Compound, Space group, Method, Volume [Å3/atom], lab value
TaNb3, "Fm-3m, no. 225", DFT (PBE), 18.1, -
InGa2Al3P3As3, "Cm, no. 8", DFT (PBEsol), 22.3, -
Pt2STe, R3m, DFT-LDA, 19.3, -
Ga3AlN4, "Pm, no. 6", DFT (PBE), 11.5, -
Mg2SO, P4/mmm, MACE-MPA-0 (machine-learned potential), 13.9, -
Sr2MgIn3Ag2, "I4mm, no. 107", DFT (PBEsol), 24.7, -
PbSnP2, "P3m1, no. 156", DFT-LDA, 29.0, -
AlNbN2Br2, Pm, PBE+D3(BJ), 17.3, -
platinum (Pt), "Fm-3m, no. 225", MACE-MPA-0 (machine-learned potential), 15.7, volume = 15.09 Å³/atom (diffraction)
SnMoSe4, P21/m, PBE+D3(BJ), 22.6, -
orthorhombic dinickel silicide, -, DFT (PBEsol), 10.6, volume = 10.87 Å³/atom (diffraction)
ScAlIn2O6, "R3, no. 146", MACE-MPA-0+D3(BJ) (machine-learned potential), 11.4, -
zinc-blende InSb, F-43m, PBE+D3, 36.0, volume = 33.98 Å³/atom (diffraction)
CdZnS2, R3m, DFT (PBE), 23.3, -
orthorhombic platinum monosilicide, "Pnma, no. 62", MACE-MPA-0 (machine-learned potential), 15.2, volume = 14.79 Å³/atom (diffraction)
TaPbS2, "P-6m2, no. 187", PET-OMat-S (machine-learned potential), 22.3, -
TiCoGe, P-62m, DFT (PBEsol), 13.3, -
Y2PBr3, "P4/mmm, no. 123", DFT (PBEsol), 28.8, -
zinc blende ZnSe, "F-43m, no. 216", PBEsol+D3(BJ), 22.4, volume = 22.76 Å³/atom (diffraction)
Sr2TiSnO6, "P4/mmm, no. 123", DFT (PBE), 13.1, -
simple cubic germanium, -, DFT (PBE), 20.6, "Ge (Fd-3m): volume = 22.63 Å³/atom (298 K, diffraction)"
cubic aluminium arsenide, -, PBE+D3(BJ), 23.1, volume = 22.67 Å³/atom (diffraction)
NbPS, "Immm, no. 71", DFT (PBE), 16.4, volume = 16.08 Å³/atom (diffraction)
ZrGeSi4N8, "Pm, no. 6", PET-OMAD-S (machine-learned potential), 11.9, -